Computed values

DFT (r2SCAN) gives Mn2BeB2 (#127) a ΔHf of -0.40 eV/atom. HSEsol predicts that Zn2PI (#122) has a ΔHf of -0.44 eV/atom. Experimentally, Li2CO3 (C2/c) has a formation enthalpy of -1200 kJ/mol (thermochemical compilation). r2SCAN+rVV10 gives Li2CO3 (dilithium carbonate) (#8) a ΔHf of -2.03 eV/atom. As measured, CrF2 (P21/c) has a formation enthalpy of -778 kJ/mol (298 K). DFT (r2SCAN) predicts that CrF2 (chromous fluoride) (#2) has a ΔHf of -2.70 eV/atom. DFT (PBE) gives FeAsS (iron arsenide sulfide) (#14) a ΔHf of -0.46 eV/atom. rev-vdW-DF2 predicts that SbBO3 (#161) has a ΔHf of -1.90 eV/atom. hybrid DFT (HSE06) predicts that SmCrTeO6 (#163) has a ΔHf of -2.21 eV/atom. DFT (PBEsol) predicts that YPtAs (P63mc) has a ΔHf of -1.25 eV/atom. DFT (r2SCAN) gives Re4BC (#187) a ΔHf of -0.17 eV/atom. DFT (r2SCAN) gives Ti2Mn4Pd2Au (#139) a ΔHf of -0.38 eV/atom. r2SCAN+rVV10 gives Ca7N (C2/m) a ΔHf of -0.31 eV/atom. r2SCAN+rVV10 predicts that Pb2PdBr6 (P21/c) has a ΔHf of -0.84 eV/atom.